First-principles data

Crystal & Space group & Case & Theory & Remark & Result & measured \\
\hline
NiCO$_{3}$ & R$\bar{3}$c, #167 & +4.5% shear deformation between [11$\bar{2}$0] and [1$\bar{1}$00] & DFT (PBEsol) & - & maximum local spin moment 1.507 Bohr magnetons; E$_{strain}$ 5.573 meV/atom; shearing stress 4.523 GPa & NiCO3 (R-3c): ordered moment = 1.9 μB (for Ni, at 4.5 K, by neutron diffraction, on a powder) \\
Ti$_{2}$MnPbO$_{6}$ & P4/mmm, #123 & - & DFT (PBEsol) & - & maximum local spin moment 4.519 Bohr magnetons & - \\
Cr$_{3}$LuBa$_{2}$O$_{8}$ & P4/mmm, #123 & - & PBE+U & - & maximum local spin moment 2.850 Bohr magnetons & - \\
Ni$_{3}$SO$_{6}$ & R3, #146 & +1.5% biaxial strain in (0001), no Poisson relaxation & DFT (PBE) & not the ground state & maximum local spin moment 1.581 Bohr magnetons; E$_{strain}$ 4.929 meV/atom; average in-plane stress (σ$_{xx}$ + σ$_{yy}$)/2 (tensile > 0) 5.310 GPa & - \\
SnCo$_{6}$Gd$_{12}$ & Im$\bar{3}$, #204 & - & PBE+U & - & maximum local spin moment 7.000 Bohr magnetons & - \\
Cu$_{8}$GdAs$_{2}$P$_{3}$ & Pmmn, #59 & - & PBE+U & - & maximum local spin moment 6.900 Bohr magnetons & - \\
MnPS$_{3}$ & C2/m, #12 & - & SCAN & not the ground state & maximum local spin moment 4.411 Bohr magnetons & ordered moment = 4.43 μB (monoclinic layered, antiferromagnetic, for Mn, neutron powder diffraction) \\
FeCl3 & - & sheet & DFT (PBEsol) & not the ground state & maximum local spin moment 3.895 Bohr magnetons & - \\
MnGd$_{4}$NaO$_{8}$ & Cmmm, #65 & - & PBE+U & - & maximum local spin moment 6.860 Bohr magnetons & - \\
Ni$_{2}$Ca$_{3}$O$_{5}$ & Cm, #8 & - & PBE+U & - & maximum local spin moment 1.750 Bohr magnetons & - \\
GeCr$_{2}$SiTe$_{6}$ & R3, #146 & - & DFT (LDA) & - & maximum local spin moment 3.420 Bohr magnetons & - \\
Ga$_{7}$AuFe$_{2}$Mg$_{2}$ & C2/c, #15 & - & DFT (PBE) & - & maximum local spin moment 0.000 Bohr magnetons & - \\
Co$_{2}$SrSi$_{2}$O$_{8}$ & C2, #5 & - & DFT (r2SCAN) & - & maximum local spin moment 3.020 Bohr magnetons & - \\
HfBi$_{2}$NiO$_{6}$ & R3, #146 & - & DFT (r2SCAN) & - & maximum local spin moment 1.677 Bohr magnetons & - \\
Ca3Mn2O7 & Cmc21 & +3% uniaxial strain along [001], other dimensions held & DFT (r2SCAN) & - & maximum local spin moment 2.798 Bohr magnetons; E$_{strain}$ 6.811 meV/atom; uniaxial stress σ (positive in tension) 6.800 GPa & - \\
Zn$_{4}$PdRu$_{12}$Eu$_{6}$ & Im$\bar{3}$m, #229 & - & PBE+U & - & maximum local spin moment 6.660 Bohr magnetons & - \\
PdMn$_{3}$Rb$_{2}$O$_{6}$ & R3m, #160 & - & DFT (r2SCAN) & - & maximum local spin moment 3.500 Bohr magnetons & - \\
H$_{2}$MnO$_{2}$ & C2/m, #12 & +2% uniaxial deformation along [100] & DFT (LDA) & - & maximum local spin moment 4.794 Bohr magnetons & unstrained H2MnO2 (trigonal, P-3m1): ordered moment = 4.9 μB (for Mn, 4.2 K) \\
ReMo$_{2}$S$_{6}$ & P3m1, #156 & pressure: 2 GPa & DFT (PBEsol) & doubtful & maximum local spin moment 0.000 Bohr magnetons & - \\
Zn$_{2}$Au$_{20}$EuBa$_{5}$ & Pmm2, #25 & - & PBE+U & - & maximum local spin moment 6.720 Bohr magnetons & - \\
ZnCoO$_{2}$ & P3m1, #156 & antiferromagnetic order between adjacent (10$\bar{1}$0) planes & DFT (PBEsol) & - & maximum local spin moment 2.279 Bohr magnetons; relative energy (reference: run with ferromagnetic initial moments) -70.81 meV per Co atom & - \\
Sn$_{3}$Au$_{6}$Gd$_{3}$Si$_{2}$ & Pmmn, #59 & - & PBE+U & - & maximum local spin moment 6.960 Bohr magnetons & - \\
GaZn$_{5}$Eu & P6$_{3}$/mmc, #194 & - & PBE+U & - & maximum local spin moment 6.740 Bohr magnetons & - \\
Mn$_{5}$La$_{2}$B$_{2}$ & R$\bar{3}$m, #166 & - & DFT (PBE) & - & maximum local spin moment 2.520 Bohr magnetons & - \\
Cr$_{4}$Cd$_{3}$O$_{6}$F$_{6}$ & I$\bar{4}$3m, #217 & - & DFT (r2SCAN) & - & maximum local spin moment 2.960 Bohr magnetons & - \\
Ni & Fm-3m & - & PW91 & doubtful & maximum local spin moment 0.012 Bohr magnetons & ordered moment = 0.62 μB (for Ni, neutron scattering) \\
MnTlSrO$_{3}$ & Cmce, #64 & - & DFT (r2SCAN) & - & maximum local spin moment 3.660 Bohr magnetons & - \\
CrCuO$_{2}$ & C2/m, #12 & +0.5% equibiaxial strain in (001) & hybrid DFT (HSE06) & - & maximum local spin moment 2.877 Bohr magnetons & unstrained CrCuO2 (R-3m): ordered moment = 2.8 μB (single crystal, for Cr, 5 K, neutron diffraction) \\
Zn$_{4}$Mn$_{3}$Cr & P4/mmm, #123 & - & DFT (PBE) & not the ground state & maximum local spin moment 2.897 Bohr magnetons & - \\
LiMnO2 & Pmmn & - & DFT (r2SCAN) & - & maximum local spin moment 3.602 Bohr magnetons & ordered moment = 3.69 μB (for Mn, 11 K, neutron powder diffraction) \\
rhombohedral BiFeO3 & R3c & - & DFT (r2SCAN) & - & maximum local spin moment 3.944 Bohr magnetons & ordered moment = 3.7 μB (perovskite, for Fe, neutron diffraction) \\
Co$_{3}$Ca$_{3}$B$_{4}$O$_{12}$ & R3, #146 & - & DFT (r2SCAN) & - & maximum local spin moment 2.650 Bohr magnetons & - \\